DFT results

Q: What does DFT-HSE06 give for SrAg2S2 [I41/amd] (under uniaxial strain of -0.75% in the [100] direction)?
A: The calculated smallest direct gap is 3.084 eV, the hole mass (harmonic mean over directions) is 0.521 m_e, the energy relative to the unstrained cell is 0.268 meV/atom and the uniaxial stress, positive in tension is -0.397 GPa.

Q: What does rVV10 give for C11H7N [P21] (at 6 GPa) (remark: doubtful: the cell isn't fully relaxed)?
A: The volume is 7.9 Å³ per atom.
Experiment gives C11H7N (P21) at ambient pressure a volume of 10.20 Å³/atom (100 K, diffraction).

Task: estimate the DFT-PBEsol result for InMnGaCl6 [P312].
Answer: density 3.141 g/cm³, mean distance to the nearest neighbour 2.472 Å, lattice constant a 6.324 Å, lattice constant c 6.902 Å and mean distance from the Cl site to its 2 nearest neighbours 2.434 Å

Q: What does AM05 give for Sb5Ga2P6As [R3m] (at the lattice parameters of In5Ga2P6As)?
A: The density of states within about 0.4 eV of the Fermi level is 0.369 states/eV per atom.